| Compound | Symmetry | Case | Method | Remark | Average volume per atom [Å³/atom] | experiment |
|---|---|---|---|---|---|---|
| potassium barium cadmium telluride (K2BaCd2Te4) | C2/m | - | MACE-MPA-0+D3(BJ) (machine-learned potential) | - | 38 | - |
| intermetallic Li3MgCd4 | P-4m2 | - | PET-OMAD-S (machine-learned potential) | - | 18 | - |
| CdSn3S3Se | R3m | - | r2SCAN | - | 24 | - |
| CS14 | R-3m | - | r2SCAN+rVV10+SOC | - | 25 | volume 25.30 Å³/atom (diffraction) |
| zinc gallium bismuth oxide (Zn2GaBiO6) | R3 | - | WC | - | 11 | - |
| OF2 | Pnma | - | vdW-DF-cx | - | 15 | - |
| lead telluride (Pb2Te5) | C2/m | - | WC | doubtful: it relaxed to a cell whose proportions differ from the given one's by over 8% | 33 | - |
| tantalum phosphide | I41md | -2% uniaxial strain along [001] | r2SCAN | - | 16 | - |